Computed values

Ti5Co3 (space group P4/mmm) / PET-OMat-S (machine-learned potential) / elastic tensor component C44: 62.71 GPa / Poisson's ratio from the Hill-averaged bulk and shear moduli: 0.323 / isotropic aggregate V_P: 5.995 km s⁻¹ / aggregate shear-wave velocity V_S: 3.066 km s⁻¹ / Θ_D (elastic): 424.1 K
Al2B6Sc (space group P6/mmm, No. 191) / MACE-MPA-0 (machine-learned potential) / elastic tensor component C44: 72.53 GPa / Poisson's ratio from the Hill-averaged bulk and shear moduli: 0.272 / isotropic aggregate V_P: 10.18 km s⁻¹ / aggregate shear-wave velocity V_S: 5.695 km s⁻¹ / Θ_D (elastic): 915.2 K
CMgMoNb (space group P-3m1, No. 164) / PET-OMAD-S (machine-learned potential) / elastic tensor component C44: 72.27 GPa / Poisson's ratio from the Hill-averaged bulk and shear moduli: 0.238 / isotropic aggregate V_P: 6.014 km s⁻¹ / aggregate shear-wave velocity V_S: 3.527 km s⁻¹ / Θ_D (elastic): 474.0 K
Au2CuPbSe4 (space group I-42m, No. 121) / PET-OMat-S (machine-learned potential) / elastic tensor component C44: 14.36 GPa / Poisson's ratio from the Hill-averaged bulk and shear moduli: 0.426 / isotropic aggregate V_P: 2.952 km s⁻¹ / aggregate shear-wave velocity V_S: 1.057 km s⁻¹ / Θ_D (elastic): 119.7 K
KLaI4 (space group P4/mmm) / DFT-PBEsol / elastic tensor component C44: 4.45 GPa / Poisson's ratio from the Hill-averaged bulk and shear moduli: 0.315 / isotropic aggregate V_P: 2.628 km s⁻¹ / aggregate shear-wave velocity V_S: 1.367 km s⁻¹ / Θ_D (elastic): 131.6 K / hole conductivity effective mass (directional harmonic mean): 0.628 m0
As2Bi2Hf3Sc (space group P3m1, No. 156) / PET-OMAD-S (machine-learned potential) / elastic tensor component C44: 88.27 GPa / Poisson's ratio from the Hill-averaged bulk and shear moduli: 0.279 / isotropic aggregate V_P: 3.922 km s⁻¹ / aggregate shear-wave velocity V_S: 2.170 km s⁻¹ / Θ_D (elastic): 256.7 K
AgCaSe2 (space group P4/mmm, No. 123) / SevenNet-l3i5 (machine-learned potential) / elastic tensor component C44: 9.22 GPa / Poisson's ratio from the Hill-averaged bulk and shear moduli: 0.352
Mn3Co (space group I4/mmm) / PET-OMat-S (machine-learned potential) / elastic tensor component C44: 159.4 GPa / Poisson's ratio from the Hill-averaged bulk and shear moduli: 0.170 / isotropic aggregate V_P: 5.532 km s⁻¹ / aggregate shear-wave velocity V_S: 3.490 km s⁻¹ / Θ_D (elastic): 512.2 K
Zn5SeTe4 (space group I-4) / Stillinger-Weber (force field) / elastic tensor component C44: 28.17 GPa / Poisson's ratio from the Hill-averaged bulk and shear moduli: 0.324 / isotropic aggregate V_P: 4.110 km s⁻¹ / aggregate shear-wave velocity V_S: 2.096 km s⁻¹ / Θ_D (elastic): 232.6 K
Mg3N3P (space group P6_3/mmc, No. 194) / DFT-PBEsol / elastic tensor component C44: 82.46 GPa / Poisson's ratio from the Hill-averaged bulk and shear moduli: 0.302 / isotropic aggregate V_P: 7.805 km s⁻¹ / aggregate shear-wave velocity V_S: 4.156 km s⁻¹ / Θ_D (elastic): 587.7 K
Ca2O3Zn (space group P-3m1, No. 164) / rigid-ion Morse (force field) / elastic tensor component C44: 82.35 GPa / Poisson's ratio from the Hill-averaged bulk and shear moduli: 0.318 / isotropic aggregate V_P: 6.777 km s⁻¹ / aggregate shear-wave velocity V_S: 3.502 km s⁻¹ / Θ_D (elastic): 509.1 K
Mn2NZn2 (space group P4/mmm, No. 123) / MACE-MPA-0 (machine-learned potential) / elastic tensor component C44: 52.02 GPa / Poisson's ratio from the Hill-averaged bulk and shear moduli: 0.312 / isotropic aggregate V_P: 4.533 km s⁻¹ / aggregate shear-wave velocity V_S: 2.369 km s⁻¹ / Θ_D (elastic): 338.2 K
PtSn4 (space group P3_121, No. 152) / PET-OMat-S (machine-learned potential) / elastic tensor component C44: 23.96 GPa / Poisson's ratio from the Hill-averaged bulk and shear moduli: 0.352 / isotropic aggregate V_P: 3.120 km s⁻¹ / aggregate shear-wave velocity V_S: 1.489 km s⁻¹ / Θ_D (elastic): 170.0 K; vs lab value: PtSn4 (orthorhombic PtSn4-type, Ccce): Debye temperature 210 K (single crystal, calorimetric, specific heat)
CdLi2STe (space group P3m1, No. 156) / PET-OMat-S (machine-learned potential) / elastic tensor component C44: 9.47 GPa / Poisson's ratio from the Hill-averaged bulk and shear moduli: 0.339 / isotropic aggregate V_P: 3.258 km s⁻¹ / aggregate shear-wave velocity V_S: 1.608 km s⁻¹ / Θ_D (elastic): 189.6 K
FeO6Sb2 (space group P-31m, No. 162) / PET-OMat-S (machine-learned potential) / elastic tensor component C44: 33.73 GPa / Poisson's ratio from the Hill-averaged bulk and shear moduli: 0.316 / isotropic aggregate V_P: 5.493 km s⁻¹ / aggregate shear-wave velocity V_S: 2.851 km s⁻¹ / Θ_D (elastic): 410.2 K
CaFeP2Rh (space group I-4m2, No. 119) / MACE-MPA-0 (machine-learned potential) / elastic tensor component C44: 54.18 GPa / Poisson's ratio from the Hill-averaged bulk and shear moduli: 0.185 / isotropic aggregate V_P: 5.065 km s⁻¹ / aggregate shear-wave velocity V_S: 3.150 km s⁻¹ / Θ_D (elastic): 417.8 K